[DFT (r2SCAN)] titanium tantalum niobium carbide (TiTa4NbC6) [Pmm2], substitutional Mn on the Nb site (Mn_Nb), site fraction 1/4: a = 3.140 Å, unit-cell edge length b = 4.436 Å, c lattice constant = 9.424 Å, average of the 6 shortest interatomic distances from the doping site = 2.211 Å, atomic volume change ΔΩ/Ω0 = -0.391 %
[hybrid DFT (HSE06)] Hf2FeCu [P4/mmm], (110) surface, 8.8 Å film (remark: doubtful): electron work function = 4.0 eV
[PET-OMat-S (machine-learned potential)] barium gold zinc silicide (BaAuZn2Si) [I4mm], (100) slab, film thickness 4.4 Å: surface energy γ = 0.7 J/m²
[DFT (r2SCAN)] palladium silver silicide (Pd5AgSi) [P4/mmm], substitutional Mg on the Ag site (Mg_Ag), site fraction 1/4: a = 3.958 Å, c lattice constant = 6.866 Å, average of the 12 shortest interatomic distances from the doping site = 2.817 Å, atomic volume change ΔΩ/Ω0 = -0.168 %
[HISS] Ca2PN3 [Cmce]: computed electronic band gap = 4.6 eV
[DFT (LDA)] InAl3P2Sb2 [R3m]: computed electronic band gap = 0.4 eV
[SevenNet-0 (machine-learned potential)] lanthanum silver oxide (La2Ag2O5) [C2/m], (100) slab, film thickness 12.3 Å: surface energy γ = 0.5 J/m²
[hybrid DFT (HSE06)] HfCo2BGe [I4mm]: electronic DOS in a window of about ±0.4 eV centered on the Fermi energy = 0.260 states/eV per atom
[DFT (PBEsol)] SC16 gallium monoarsenide, substitutional W on the Ga site (W_Ga), site fraction 1/16: computed occupied-unoccupied gap = 0.000 eV
[DFT (PBEsol)] praseodymium yttrium copper phosphide (PrY3Cu8P8) [I4mm]: ΔHf = -0.7 eV/atom
[DFT (PBEsol)] Ca2Pd6As3 [P-62m]: volume = 18 Å3/atom
[HSEsol] HfSbS4, substitutional P on the S site (P_S) (next to 2 Hf and 1 Sb) in a sheet, site fraction 1/24: electronic DOS in a window of about ±0.4 eV centered on the Fermi energy = 0.176 states/eV per atom
[DFT (r2SCAN)] Y4CS3 [I4/mmm], Cl substituting for S (site 1 of 2), 1 in 12: electronic DOS in a window of about ±0.4 eV centered on the Fermi energy = 0.308 states/eV per atom
[DFT (r2SCAN)] Rh2O3 [Pbcn], (100) surface, 3.6 Å film: ionization potential = 4.6 eV
[HISS] gadolinium sesquioxide, film, in (11-20) orientation,, thickness t ≈ 7 Å: ionization potential = 5.5 eV
[DFT (r2SCAN)] Sc-Pd-Ga compound ScPdGa [P-6m2]: volume = 17 Å3/atom
[DFT (r2SCAN)] O3-NaCoO2 [R-3m], (11-20) surface, 7.2 Å film (remark: doubtful: the run may have ended in a false, metastable or unconverged electronic or spin state): maximum local spin moment = 3.007 μ_B
[DFT (LDA)] indium aluminum phosphide (In2AlP3) [Cmc2_1]: computed minimum direct band gap = 1.031 eV
[hybrid DFT (HSE06)] hafnium zirconium molybdenum silicide (HfZrMoSi2) [Cmmm]: computed electronic band gap = 0.0 eV
[rVV10] titanium tin sulfide (TiSn3S8) [P3m1], substitutional As on the S site (As_S) (site 6 of 8), site fraction 1/24 (remark: doubtful: the moment doesn't fit the electron count, so bands are partly filled on this k-mesh): total spin moment per cell = 0.750 μ_B, maximum local spin moment = 0.198 μ_B
[r2SCAN+SOC] Ta4W [I4/m]: electronic DOS in a window of about ±0.2 eV centered on the Fermi energy = 1.025 states/eV per atom
[hybrid DFT (HSE06)] magnesium gallium arsenide (MgGaAs) [C2]: computed electronic band gap = 0.5 eV
[DFT (r2SCAN)] rubidium sodium platinum fluoride (RbNaPtF6) [P312], neutral interstitial Rb (Rb_i), 27 atoms per supercell: computed largest gap near EF = 2.597 eV, computed occupied-unoccupied gap = 0.000 eV
[hybrid DFT (HSE06)] titanium germanide (Ti2Ge), film, in (10-10) orientation,, approx. thickness 12 Å, Zr instead of the outermost Ti (remark: doubtful: this k-mesh is coarse for a metal): electron work function = 3.4 eV
[hybrid DFT (HSE06)] Lu2SiO5 [P21/c], Hf substituting for Lu (site 2 of 2), 1 in 8: computed largest gap near EF = 4.750 eV, computed occupied-unoccupied gap = 1.426 eV, total spin moment per cell = 1 μ_B [experimental value: undoped Lu2SiO5 (C2/c): optical gap 6.6 eV (8 K)]
[SCAN0] alpha-zinc(II) sulfate, substitutional As on the O site (As_O) (site 2 of 3), 6.25% As substitution: computed occupied-unoccupied gap = 3.139 eV, total spin moment per cell = 1 μ_B, maximum local spin moment = 0.430 μ_B
[DFT (PBEsol)] vanadium platinum boride (VPtB) [Cmcm], (100) slab, film thickness 9.3 Å: electron work function = 4.9 eV
[DFT (r2SCAN)] α-gadolinium(III) sulfide, substitutional Se on the S site (Se_S) (site 3 of 3), site fraction 1/24: total spin moment per cell = 112 μ_B, maximum local spin moment = 6.767 μ_B
[r2SCAN0] InGa5P6 [Pmm2], neutral P vacancy (site 1 of 4), 24-atom cell: computed occupied-unoccupied gap = 0.000 eV
[r2SCAN+SOC] scandium silver arsenide (ScAgAs2) [P4/nmm] (remark: doubtful: it includes the strain energy of another functional's geometry): ΔHf = -0.7 eV/atom
[TM] wolframite-type MgMoO4 [P2/c], (001) surface, 9.8 Å film: ionization potential = 7.9 eV
[PET-OMat-S (machine-learned potential)] Ta4GeSi [P4/mcc], (101) slab, film thickness 5.9 Å: surface energy γ = 2.3 J/m²